Compound	Symmetry	observed	Method	E_form [eV/atom]
Zr2NbI6	P-1	-	r²SCAN+D4	-0.86
Y2C2Te	C2/m	-	DFT (r2SCAN)	-0.93
Cr2O3F	Pc	-	r²SCAN+U	-2.35
CsV(CO3)2	R-3	-	DFT (r2SCAN)	-1.91
BaPt3Al2	P6/mmm	-	DFT (PBE)	-0.96
AuAlS2	P3221	-	r²SCAN+rVV10	-0.77
Pb2CdF6	Immm	-	DFT (r2SCAN)	-2.52
SrAgP	P63/mmc	-	hybrid DFT (HSE06)	-0.84
Sm3B4N	R-3m	-	DFT (PBE)	-0.63
ScNiGa	P63/mmc	-	DFT (r2SCAN)	-0.66
CsCdAs	P-6m2	-	r²SCAN+rVV10	-0.53
Ni3Se4O10Cl2	C2/m	-	DFT (r2SCAN)	-0.93
NbO(PO4)	P4/n	-	r²SCAN+U	-2.80
NbMnB	P-62m	-	DFT (r2SCAN)	-0.50
CrTaO4	I41md	-	r²SCAN+U	-2.88
Pb2InTaO6	Fm-3m	-	hybrid DFT (HSE06)	-1.83
ScNi	Cmcm	ScNi (Pm-3m): formation enthalpy -89.3 kJ/mol (give or take 0.024, by direct synthesis calorimetry)	DFT (r2SCAN)	-0.44
cubic Na3PSe4	-	-	HSEsol	-0.86
U2Ni3Si	P63/mmc	-	DFT (PBEsol)	-0.43
Ti2Mo2N3	R-3m	-	DFT (r2SCAN)	-1.24
LiAlTe2	P3m1	-	DFT (r2SCAN)	-0.71
AgGaP2Se6	P-31c	-	DFT (r2SCAN)	-0.28
Y2MnFeO6	P21/c	-	DFT (r2SCAN)	-2.91
Cs3TlF6	Fm-3m	-	DFT (r2SCAN)	-2.62